crystal, space group, system, theory, result, experiment
WZ indium monophosphide, -, "+2% uniaxial strain along [0001], other dimensions held", r²SCAN+D4, minimum optical phonon frequency ω_min at the Γ point (imaginary modes negative) 55.61 1/cm, -
copper, No. 225, -, PBEsol, density of states N(E) averaged over approximately EF ± 0.2 eV 0.287 states/eV per atom; mean carrier speed at the Fermi energy 11.28 10⁵ m/s; Hill shear modulus 65.81 GPa; isotropic Young's modulus in the Voigt–Reuss–Hill (VRH) scheme 175.7 GPa; C11 221.3 GPa; C12 155.5 GPa, "shear modulus 44 GPa (approximate value), Young's modulus 117 GPa (bulk material), C11 168.7 GPa (fcc, 300 K, resonant ultrasound spectroscopy), C12 121.4 GPa (fcc)"
NbP, I41md, -, revPBE, atomic volume 16.1 Å³ per atom, -
ordered Sn0.5Si0.5O2, No. 65, -, HSE06, theoretical band gap 3.59 eV, -